First-principles data

| formula | space group | case | method | remark | WF [eV] | measured |
|---|---|---|---|---|---|---|
| Ta3Ru surface alloy on Ta(110), confined to the top layer | - | - | RPBE | the added element's arrangement is assumed | 4.37 | - |
| cubic copper (Cu) | Fm-3m | (11 -1 1) facet, non-reconstructed, misoriented from the (100) plane | RPBE on rescaled PBEsol geometries | not checked against measurements | 4.28 | - |
| HfSi | Pnma | (010) surface, axes: 6.9 × 3.8 × 5.2 Å | optB88-vdW//rev-vdW-DF2 | not checked against measurements | 3.89 | - |
| hexagonal niobium disilicide (NbSi<sub>2</sub>) | P6<sub>4</sub>22 | (10-10) surface plane, outer planes as cut: Si2/Nb/Si2/Si at depths of 0.0/0.7/1.3/2.0 Å | rev-vdW-DF2 | not checked against measurements | 4.80 | NbSi2 (P6222): work function = 4.18 eV (298 K) |
| Rh2Si | Pnma | (101) surface, outer planes as cut: Rh/Si/Si/Rh at depths of 0.0/0.2/1.3/1.5 Å, axes: 5.5 × 3.9 × 7.4 Å | optB88-vdW//rev-vdW-DF2 | not checked against measurements | 4.77 | - |
| CoSi2 | - | (335) surface, fluorite structure, unreconstructed, terrace ending in a whole Si-Co-Si layer, vicinal to (111), lowest-energy edge termination in PBEsol at midway chemical potentials, whose least coordinated atom is Si with 5 neighbours, with 1 more Si atom per period than the crystal and its terraces would have | LDA on rescaled PBEsol geometries | not checked against measurements | 5.05 | - |
| nickel disilicide (NiSi<sub>2</sub>) | - | (1 1 1) surface plane, CaF2-type, unreconstructed terrace, full Si-Ni-Si trilayer termination | LDA on rescaled PBEsol geometries | not checked against measurements | 4.70 | - |
| orthorhombic iridium monosilicide (IrSi) | Pnma | (1 1 1) surface plane, outer planes as cut: Ir/Si2/Ir/Si at depths of 0.0/0.1/0.2/0.5 Å, axes: 5.6 × 3.3 × 6.3 Å | optB88-vdW//rev-vdW-DF2 | not checked against measurements | 5.07 | IrSi (Pnma): work function = 5.08 eV (photoemission in UHV) |
| cubic molybdenum (Mo) | Im-3m | (8 5 5) surface plane, non-reconstructed, misoriented from the (211) plane | PBEsol | not checked against measurements | 4.10 | Mo (bcc, Im-3m): work function = 4.4 eV (polycrystal) |
| orthorhombic zirconium disilicide (ZrSi<sub>2</sub>) | Cmcm | (0 0 1) surface plane, axes: 3.7 × 14.8 × 3.7 Å | rev-vdW-DF2 | not checked against measurements | 4.49 | ZrSi2 (Cmcm): work function = 3.9 eV (approximate mid-value of reported values) |
| cubic titanium nitride (TiN) | Fm-3m | (9 -1 1) facet, unreconstructed vicinal with (100) terraces, next-to-lowest-energy edge termination in PBEsol with chemical potentials halfway between their limits, least coordinated site 3-coordinate Ti, 0.5 N missing per repeat compared with bulk and terraces | LDA on rescaled PBEsol geometries | not checked against measurements | 3.42 | - |
| PtAl2 | Fm-3m | (111) surface, outer planes as cut: Al/Pt/Al/Al at depths of 0.0/0.9/1.7/3.4 Å | rev-vdW-DF2 | not checked against measurements | 4.31 | - |
| I(0.25 ML)/Rh(111) | - | - | r2SCAN+rVV10 | the slab's magnetism may be an artefact; the added element's arrangement is assumed | 4.40 | - |
| adsorbate-free Ni(100) | - | - | r2SCAN on r2SCAN+rVV10 geometries | - | 4.95 | - |
| orthorhombic platinum silicide (PtSi) | Pnma | (1 1 1) surface plane, outer planes as cut: Pt/Si/Pt/Si2 at depths of 0.0/0.8/1.1/1.2 Å, axes: 5.7 × 3.6 × 6.0 Å | r2SCAN+rVV10//rev-vdW-DF2 | not checked against measurements | 5.18 | PtSi (Pnma): work function = 4.97 eV |
| cubic ruthenium aluminide (RuAl) | Pm-3m | (3 -1 1) facet, unreconstructed, vicinal to Al-ended (100), lowest-energy edge termination in PBEsol at midway chemical potentials, whose least coordinated atom is Al with 6 neighbours, stoichiometric | PBEsol | not checked against measurements | 4.10 | - |